DFT results

Compound  Space group  System  experiment  Theory  Remark  Result
LaCrGe<sub>3</sub>  P6<sub>3</sub>/mmc  spins ferromagnetic  LaCrGe3 (hexagonal, P63/mmc): band gap = 0 eV (metallic, no gap)  LDA  -  computed band gap 0.00 eV
3R-WS<sub>2</sub>  R3m  +2% uniaxial strain along [0001], other dimensions held  -  GFN1-xTB (tight binding)  doubtful  electron effective mass 0.60 m_e
CdI2-type FeBr<sub>2</sub>  -  -  ordered moment = 4.2 μB (for Fe, 4.2 K)  PBE  -  density of states within about 0.2 eV of the Fermi level 0.879 states/eV per atom; mean Fermi velocity 1.370 10⁵ m/s; spin polarisation near the Fermi level -100 %; largest spin moment on one atom 3.476 μB
HfTaC<sub>2</sub>  Cm  -1% biaxial strain in the (001) plane  -  r²SCAN  -  computed band gap 0.00 eV